{"formula": "CuCd2InS4", "sg": "I-42m", "case": "(110) surface plane", "xc": "DFT (PBEsol)", "specific surface energy [J/m²]": 0.47}
{"formula": "Sb2Te2S", "sg": "R-3m", "xc": "strained cells' stresses (r2SCAN+D4)", "P-wave modulus (AMSET input) [GPa]": 53}
{"formula": "corundum-type Mg4Ta2O9", "sg": "P-3c1", "xc": "Boltzmann equation in r2SCAN", "fractional contribution of intermode tunnelling to κ_ph at T = 300 K from the phonon Boltzmann equation in r2SCAN [%]": 6.94, "κ_ph anisotropy ratio (max/min, 300 K, r2SCAN-BTE)": 1.09, "lattice thermal conductivity along the least conductive direction at 300 K (BTE, r2SCAN) [W/m·K]": 7.50, "mean relative phonon linewidth at 300 K (BTE, r2SCAN) [%]": 1.61, "direction-averaged lattice contribution to the thermal conductivity at 300 K from Boltzmann transport theory at the r2SCAN level [W/m·K]": 7.73, "direction-averaged κ_L (r2SCAN, 300 K, 20 nm grains) [W/m·K]": 2.58}
{"formula": "Li2CdGeS4", "sg": "Pmn2_1", "xc": "HSE06 hybrid DFT", "calculated bandgap [eV]": 3.51, "expt.": "band gap 3.1 eV (powder, diffuse reflectance)"}
{"formula": "Sc3N2S", "sg": "P6_3/mmc", "xc": "r2SCAN meta-GGA", "modulus of rigidity (G) [GPa]": 124, "elastic modulus [GPa]": 298}
{"formula": "ScAu", "sg": "Pm-3m", "case": "(110) surface", "xc": "r2SCAN+rVV10", "work function φ [eV]": 3.79}
{"formula": "monoclinic zirconia", "sg": "P2_1/c", "case": "(111) surface plane", "xc": "r2SCAN+rVV10", "specific surface energy [J/m²]": 1.57, "expt.": "ZrO2 (monoclinic, P21/c): mean surface energy 1.9 J/m² (surface enthalpy, derived from experimental data)"}
{"formula": "CaLu2O4", "sg": "Pnma", "xc": "r2SCAN's bands fitted to HSE06's (with spin-orbit coupling)", "band-gap energy of the bands employed, from HSE06 with spin-orbit coupling (SOC) [eV]": 5.32}
{"formula": "K2SeS2", "sg": "Cmc2_1", "xc": "r2SCAN meta-GGA", "ion-clamped dielectric constant": 4.57}
{"formula": "SbSe", "sg": "P-3m1", "xc": "HSE06 hybrid DFT", "calculated bandgap [eV]": 0.00}
{"formula": "rock-salt manganese selenide", "xc": "r2SCAN meta-GGA", "magnetic moment per atom [μB per atom]": 0.00}
{"formula": "W3Si4", "sg": "I4/mmm", "case": "(001) surface plane", "xc": "r2SCAN meta-GGA", "specific surface energy [J/m²]": 2.61}
{"formula": "D023-ZrGa3", "sg": "I4/mmm", "xc": "vdW-DF-cx", "crystal density [g/cc]": 7.38, "energy above the convex hull of competing phases [meV per atom]": -66, "D(E_F) [per eV per atom]": 0.24}
{"formula": "La2ZnBi4", "sg": "P-4m2", "xc": "r2SCAN meta-GGA", "magnetic moment per atom [μB per atom]": 0.00}
{"formula": "MgGa2GeN4", "sg": "I-42m", "xc": "G0W0 with the Wannier-Mott model (from r2SCAN)", "G0W0-BSE energy of the first direct exciton [eV]": 3.71}
{"formula": "Y3Se2S", "sg": "Immm", "xc": "r2SCAN+rVV10", "average volume per atom [Å³/atom]": 22.8}
{"formula": "B2 TiCo", "xc": "r2SCAN meta-GGA", "modulus of rigidity (G) [GPa]": 90, "elastic modulus [GPa]": 226, "expt.": "shear modulus 54 GPa, Young's modulus 143 GPa"}
{"formula": "Pd2CuBe", "sg": "P4/mmm", "case": "(101) surface plane", "xc": "r2SCAN meta-GGA", "work function φ [eV]": 4.54}
{"formula": "Na25Bi3O18", "sg": "P-3", "xc": "HSE06 hybrid DFT", "calculated bandgap [eV]": 1.82}
{"formula": "CaNi4Cu8", "sg": "I4/mmm", "xc": "r2SCAN meta-GGA", "E_form [eV/atom]": -0.03}
{"formula": "trirutile zinc tantalate", "xc": "r2SCAN meta-GGA", "E_form [eV/atom]": -2.79}
{"formula": "NiIrSi", "sg": "Pnma", "xc": "r2SCAN meta-GGA", "E_form [eV/atom]": -0.55}
{"formula": "Sc3MgCd4", "sg": "P4/mmm", "xc": "r2SCAN meta-GGA", "E_form [eV/atom]": -0.28}
{"formula": "Sc2Zr2N3", "sg": "C2/m", "xc": "anisotropic Eliashberg theory in r2SCAN", "anisotropic Migdal–Eliashberg critical temperature T_c (r²SCAN, SOC-corrected where applicable) [K]": 0.1}